Compound; Symmetry; System; experimental value; Method; Remark; Result
spinel ZnIn2O4; Fd-3m; -0.5% biaxial strain in the (001) plane; -; PBE; -; "density 6.455 g/cm³; mean distance to the nearest neighbour 2.096 Å; shortest distance from O to its first shell of neighbours 2.052 Å; longest distance from O to its first shell of neighbours 2.213 Å; strain normal to the (001) plane 0.542 %"
fluorite-type LuH2; Fm-3m; -; density 9.22 g/cm³ (fluorite), a = 5.033 Å (cubic fluorite-type, powder); PBE; -; "density 9.307 g/cm³; mean distance to the nearest neighbour 2.173 Å; lattice constant a 5.017 Å; mean distance from the Lu site to its 8 nearest neighbours 2.173 Å"
cubic Laves phase LuAl2; Fd-3m; -; density 6.552 g/cm³ (X-ray density), a = 7.744 Å (powder XRD); PBEsol; -; "density 6.718 g/cm³; mean distance to the nearest neighbour 2.871 Å; lattice constant a 7.678 Å; mean distance from the Lu site to its 16 nearest neighbours 3.219 Å"
CsSr2AsCl2; P-6m2; -; -; PBEsol; -; "density 3.783 g/cm³; mean distance to the nearest neighbour 3.172 Å; lattice constant a 4.388 Å; lattice constant c 11.95 Å; mean distance from the Cs site to its 6 nearest neighbours 3.392 Å"
Li2O; Fm-3m; -; density 2.013 g/cm³ (given as specific gravity), a = 4.606 Å (neutron scattering); PBEsol; -; "density 2.058 g/cm³; mean distance to the nearest neighbour 1.986 Å; lattice constant a 4.585 Å; mean distance from the O site to its 8 nearest neighbours 1.986 Å"
RuNi3Si8; Cmmm; -; -; PBE; -; "density 5.016 g/cm³; mean distance to the nearest neighbour 2.367 Å; lattice constant a 7.814 Å; lattice constant b 10.96 Å; lattice constant c 3.880 Å; mean distance from the Ru site to its 8 nearest neighbours 2.412 Å"
W2NbCN2; Cm; Cm order with 67% unlike pairs; -; r²SCAN; -; "density 12.36 g/cm³; mean distance to the nearest neighbour 2.047 Å; lattice constant a 10.35 Å; lattice constant b 5.747 Å; lattice constant c 5.234 Å; β of the conventional cell 120.3 °"
Sr2NiReO6; Fm-3m; -; -; PBE; -; "density 6.825 g/cm³; mean distance to the nearest neighbour 2.119 Å; lattice constant a 7.949 Å; mean distance from the Ni site to its 6 nearest neighbours 2.042 Å"
LaNbO4; Pmc2_1; -; LaNbO4 (monoclinic, C2/c): density 5.906 g/cm³ (powder, X-ray density, XRD unit cell); PBE; -; "density 5.960 g/cm³; mean distance to the nearest neighbour 2.068 Å; lattice constant a 3.517 Å; lattice constant b 6.095 Å; lattice constant c 7.691 Å; mean distance from the La site to its 7 nearest neighbours 2.423 Å"
Ga2Al3As5; R3m; -; -; LDA; -; "density 4.424 g/cm³; mean distance to the nearest neighbour 2.436 Å; lattice constant a 3.983 Å; lattice constant c 48.77 Å; mean distance from the As site to its 4 nearest neighbours 2.439 Å"
Si2Ge2SSe7; Cm; -; -; rev-vdW-DF2; -; "density 4.938 g/cm³; mean distance to the nearest neighbour 2.463 Å; lattice constant a 25.15 Å; lattice constant b 3.512 Å; lattice constant c 6.166 Å; β of the conventional cell 103.9 °"
Ca2MgZnN2I2; Cmm2; -; -; PBEsol; -; "density 3.873 g/cm³; mean distance to the nearest neighbour 2.272 Å; lattice constant a 7.334 Å; lattice constant b 8.019 Å; lattice constant c 6.585 Å; mean distance from the Zn site to its 2 nearest neighbours 1.900 Å"
Sn2SSe; R-3m; -; -; PBE; -; "density 5.483 g/cm³; mean distance to the nearest neighbour 2.957 Å; lattice constant a 4.211 Å; lattice constant c 20.61 Å; mean distance from the Sn site to its 6 nearest neighbours 2.977 Å"
Cs2In2Br3F3; R3m; -; -; LDA; -; "density 5.080 g/cm³; mean distance to the nearest neighbour 2.524 Å; lattice constant a 7.210 Å; lattice constant c 17.25 Å; mean distance from the In site to its 3 nearest neighbours 2.318 Å"
KHgBr3; R-3c; -; -; PBE; -; "density 4.678 g/cm³; mean distance to the nearest neighbour 2.941 Å; lattice constant a 7.943 Å; lattice constant c 18.69 Å; mean distance from the Hg site to its 6 nearest neighbours 2.851 Å"
TiSi3O8; C2/m; -; -; r²SCAN; -; "density 4.277 g/cm³; mean distance to the nearest neighbour 1.784 Å; lattice constant a 8.535 Å; lattice constant b 5.513 Å; lattice constant c 4.293 Å; β of the conventional cell 90.87 °"
FeMn2SnO6; R3; -; -; PBE; not the ground state; "density 5.690 g/cm³; mean distance to the nearest neighbour 2.004 Å; lattice constant a 5.259 Å; lattice constant c 13.91 Å; mean distance from the Fe site to its 6 nearest neighbours 2.099 Å"
WPI; P-6m2; -; -; PBE+D3(BJ); -; "density 9.612 g/cm³; mean distance to the nearest neighbour 2.621 Å; lattice constant a 3.340 Å; lattice constant c 12.22 Å; mean distance from the I site to its 3 nearest neighbours 2.804 Å"
In2Hf2O7; C2/m; -; -; PBEsol; -; "density 7.055 g/cm³; mean distance to the nearest neighbour 1.985 Å; lattice constant a 6.753 Å; lattice constant b 9.033 Å; lattice constant c 5.469 Å; β of the conventional cell 99.66 °"
VC; P-6m2; -; VC (cubic, Fm-3m): density 5.649 g/cm³; PBE; -; "density 5.612 g/cm³; mean distance to the nearest neighbour 2.114 Å; lattice constant a 2.839 Å; lattice constant c 2.670 Å; mean distance from the V site to its 6 nearest neighbours 2.114 Å"
MgZnSe2; Cm; -; -; PBEsol; -; "density 4.240 g/cm³; mean distance to the nearest neighbour 2.475 Å; lattice constant a 15.10 Å; lattice constant b 4.084 Å; lattice constant c 7.111 Å; β of the conventional cell 117.8 °"
BiInH6; P4/mmm; ordered P4/mmm structure with 67% unlike-atom pairs; -; PBEsol; -; "density 4.288 g/cm³; mean distance to the nearest neighbour 1.955 Å"
SnSiO4; I-4; -; -; PBE; -; "density 3.151 g/cm³; mean distance to the nearest neighbour 1.694 Å; lattice constant a 5.324 Å; lattice constant c 7.840 Å; mean distance from the Sn site to its 4 nearest neighbours 1.957 Å"
LiCsBr2; P4/mmm; -; -; PBE; -; "density 3.877 g/cm³; mean distance to the nearest neighbour 3.437 Å; lattice constant a 3.945 Å; lattice constant c 24.74 Å; mean distance from the Cs site to its first shell of neighbours 3.806 Å"
WReS2Se2; P3m1; -; -; PBE+D3(BJ); -; "density 8.880 g/cm³; mean distance to the nearest neighbour 2.451 Å; lattice constant a 3.224 Å; lattice constant c 24.60 Å; mean distance from the W site to its 6 nearest neighbours 2.500 Å"
marcasite FeTe2; Pnnm; -; density 8.094 g/cm³ (300 K), a = 5.29, b = 6.27, c = 3.86 Å (on the paper's own axes); PBE; -; "density 8.105 g/cm³; mean distance to the nearest neighbour 2.554 Å; lattice constant a 5.245 Å; lattice constant b 6.247 Å; lattice constant c 3.890 Å; mean distance from the Te site to its 4 nearest neighbours 2.657 Å"
Ba3VMnO8; R3m; -; -; PBEsol; -; "density 5.311 g/cm³; mean distance to the nearest neighbour 1.922 Å; lattice constant a 5.722 Å; lattice constant c 21.36 Å; mean distance from the Ba site to its first shell of neighbours 2.829 Å"
AgNa2N; P4/mmm; -; -; PBEsol; -; "density 2.990 g/cm³; mean distance to the nearest neighbour 2.210 Å; lattice constant a 4.809 Å; lattice constant c 4.031 Å; mean distance from the Na site to its 2 nearest neighbours 2.405 Å"
HfSn3S3Se5; P3m1; -; -; rev-vdW-DF2; -; "density 5.726 g/cm³; mean distance to the nearest neighbour 2.658 Å; lattice constant a 3.768 Å; lattice constant c 24.18 Å; mean distance from the Hf site to its 6 nearest neighbours 2.629 Å"
RuIr; P-3m1; -; -; PBE; -; "density 17.20 g/cm³; mean distance to the nearest neighbour 2.655 Å; lattice constant a 2.738 Å; lattice constant c 8.722 Å; mean distance from the Ir site to its 12 nearest neighbours 2.735 Å"
MgNi4S6; R-3; -; -; r²SCAN; -; "density 4.649 g/cm³; mean distance to the nearest neighbour 2.317 Å; lattice constant a 5.873 Å; lattice constant c 16.19 Å; mean distance from the Ni site to its 6 nearest neighbours 2.357 Å"
NbCrSi; P-62m; -; density 6.6 g/cm³ (Fe2P type, direct density measurement), a = 6.598, c = 3.359 Å (Fe2P type, X-ray diffraction); PBEsol; -; "density 7.006 g/cm³; mean distance to the nearest neighbour 2.458 Å; lattice constant a 6.586 Å; lattice constant c 3.274 Å; mean distance from the Cr site to its 12 nearest neighbours 2.703 Å"